First-principles data

| Formula | Symmetry | Functional | Remark | Volume per atom [A^3/atom] | measured |
|---|---|---|---|---|---|
| CaB6 | Pm-3m | PBE | - | 10.2 | volume = 10.17 Å³/atom (diffraction) |
| klockmannite CuSe | P63/mmc | PBE | - | 20.6 | volume = 19.31 Å³/atom (diffraction) |
| orthorhombic BaZn2As2 | - | LAK | - | 24.4 | volume = 23.19 Å³/atom (diffraction) |
| Tl4CdI6 | P4/mnc | revPBE | it relaxed far from the starting structure | 48.0 | volume = 37.12 Å³/atom (diffraction) |
| ThOTe | P4/nmm | r2SCAN | it relaxed far from the starting structure | 24.4 | volume = 21.47 Å³/atom (diffraction) |
| defect chalcopyrite ZnGa2Se4 | I-4 | vdW-DF3-opt2 | - | 24.0 | - |
| LuFe2O4 | R-3m | r2SCANh | - | 12.0 | volume = 12.34 Å³/atom (diffraction) |
| KY(TeO3)2 | Pnma | BEEF-vdW | - | 18.9 | volume = 17.39 Å³/atom (298 K, diffraction) |
| NaV2O4 | C2/c | PBE+D3 | - | 11.4 | volume = 11.58 Å³/atom (293 K, diffraction) |
| α-Dy2S3 | - | rev-vdW-DF2 | - | 21.1 | volume = 21.40 Å³/atom (diffraction) |
| CaTe2O5 | P2_1/c | r2SCAN+D3 | - | 16.6 | volume = 16.87 Å³/atom (293 K, diffraction) |
| CrOCl | Pmmn | r2SCAN+D3 | - | 15.8 | - |